{"compound": "Hf₂BO", "space_group": "R-3m", "method": "GGA-PBEsol", "density [g/cm³]": 12.53, "mean distance to the nearest neighbour [Å]": 2.320, "lattice constant a [Å]": 3.315, "lattice constant c [Å]": 16.03, "mean distance from the B site to its 6 nearest neighbours [Å]": 2.306}
{"compound": "TiSnPb₂O₆", "space_group": "Pmm2", "method": "GGA-PBE", "density [g/cm³]": 8.122, "mean distance to the nearest neighbour [Å]": 2.061, "lattice constant a [Å]": 4.024, "lattice constant b [Å]": 7.984, "lattice constant c [Å]": 4.308, "mean distance from the Pb site to its 12 nearest neighbours [Å]": 2.939}
{"compound": "ScZnGaC2", "space_group": "P-4m2", "method": "GGA-PBEsol", "density [g/cm³]": 4.952, "mean distance to the nearest neighbour [Å]": 2.210, "lattice constant a [Å]": 3.706, "lattice constant c [Å]": 4.982, "mean distance from the Ga site to its 6 nearest neighbours [Å]": 2.345}
{"compound": "WN (tungsten mononitride)", "space_group": "P6₃mc", "system": "at 8 gigapascals", "measured": "WN (phase not stated) at ambient pressure: density 15940 kg/m³", "method": "GGA-PBE", "density [g/cm³]": 14.23, "mean distance to the nearest neighbour [Å]": 1.986, "shortest distance from W to another atom [Å]": 1.986}
{"compound": "rock-salt hafnium(IV) carbide", "space_group": "Fm-3m", "system": "-1% equibiaxial strain in (001)", "measured": "unstrained HfC (NaCl type, Fm-3m): density 12.6 g/cm³", "method": "GGA-PBEsol", "density [g/cm³]": 13.17, "mean distance to the nearest neighbour [Å]": 2.279, "shortest distance from Hf to its first shell of neighbours [Å]": 2.279, "longest distance from Hf to its first shell of neighbours [Å]": 2.312, "strain normal to the (001) plane [%]": 0.398}
{"compound": "MoWS₂Se₂", "space_group": "P3m1", "method": "PBE+D3(BJ)", "density [g/cm³]": 7.529, "mean distance to the nearest neighbour [Å]": 2.447, "lattice constant a [Å]": 3.212, "lattice constant c [Å]": 12.39, "mean distance from the Mo site to its 6 nearest neighbours [Å]": 2.463}
{"compound": "IrZrSi", "space_group": "Pnma", "measured": "a = 6.557, b = 3.942, c = 7.413 Å (orthorhombic Co2Si-type, Pnma setting, powder X-ray diffraction, on the paper's own axes)", "method": "GGA-PBEsol", "density [g/cm³]": 10.91, "mean distance to the nearest neighbour [Å]": 2.555, "lattice constant a [Å]": 6.524, "lattice constant b [Å]": 3.944, "lattice constant c [Å]": 7.370, "mean distance from the Zr site to its 15 nearest neighbours [Å]": 3.026}
{"compound": "Zr₂HfSe₆", "space_group": "P-3m1", "method": "GGA-PBE", "density [g/cm³]": 6.476, "mean distance to the nearest neighbour [Å]": 2.840, "lattice constant a [Å]": 4.654, "lattice constant c [Å]": 11.41, "mean distance from the Se site to its 4 nearest neighbours [Å]": 2.851}
{"compound": "D03 Ni₃Sb", "measured": "a = 6.05 Å (cubic)", "method": "GGA-PBE", "density [g/cm³]": 9.460, "mean distance to the nearest neighbour [Å]": 2.570, "lattice constant a [Å]": 5.936, "mean distance from the Sb site to its 8 nearest neighbours [Å]": 2.570}
{"compound": "YBaAs", "space_group": "I4/mmm", "method": "GGA-PBE", "density [g/cm³]": 5.711, "mean distance to the nearest neighbour [Å]": 2.957, "lattice constant a [Å]": 4.464, "lattice constant c [Å]": 17.57, "mean distance from the Y site to its first shell of neighbours [Å]": 2.857}
{"compound": "titanium(IV) oxide-II", "space_group": "Pbcn", "measured": "density 4.33 g/cm³ (columbite TiO2-II), a = 4.531, b = 5.501, c = 4.906 Å (powder, on the paper's own axes)", "method": "LDA", "density [g/cm³]": 4.455, "mean distance to the nearest neighbour [Å]": 1.863, "lattice constant a [Å]": 4.505, "lattice constant b [Å]": 5.445, "lattice constant c [Å]": 4.854, "mean distance from the Ti site to its 7 nearest neighbours [Å]": 2.110}
{"compound": "AgYS2", "space_group": "R-3m", "method": "GGA-PBE", "density [g/cm³]": 5.023, "mean distance to the nearest neighbour [Å]": 2.770, "lattice constant a [Å]": 4.021, "lattice constant c [Å]": 18.48, "mean distance from the Ag site to its 6 nearest neighbours [Å]": 2.819}